Computed values

Al4CuIr (R-3m); optB86b-vdW; mean atomic volume: 16.5 Å^3/atom
tantalum disilicide (Cmcm); rev-vdW-DF2; mean atomic volume: 15.2 Å^3/atom [expt.: TaSi2 (P6422): volume = 14.47 Å³/atom (diffraction)]
α-gallium(III) oxide; r2SCAN+D3(BJ)-ATM; mean atomic volume: 9.6 Å^3/atom [expt.: Ga2O3 (C2/m): volume = 10.44 Å³/atom (273 K, diffraction)]
GaAuYMg (F-43m), uniaxially strained by +1% along [110]; TM; mean atomic volume: 20.0 Å^3/atom
AuInAs2 (P2/m); r2SCAN+SOC; mean atomic volume: 22.3 Å^3/atom
MoGe (Cmcm); DFT (PBEsol); mean atomic volume: 15.2 Å^3/atom
InGaB3P5 (Cm); MACE-MPA-0 (machine-learned potential); mean atomic volume: 15.4 Å^3/atom
Bi2Ba3 (R-3); DFT (PBEsol); mean atomic volume: 44.6 Å^3/atom
Ta2AlScO8 (Imm2); DFT (PBEsol); mean atomic volume: 11.0 Å^3/atom
cesium hexafluoroosmate(V) (R-3m); MACE-MPA-0 (machine-learned potential); mean atomic volume: 20.8 Å^3/atom
PbSe2 (I4/mcm), at 0.5 GPa; MACE-MPA-0 (machine-learned potential); mean atomic volume: 27.1 Å^3/atom
Zn3Cd2SSe4 (R3m); HISS; mean atomic volume: 24.3 Å^3/atom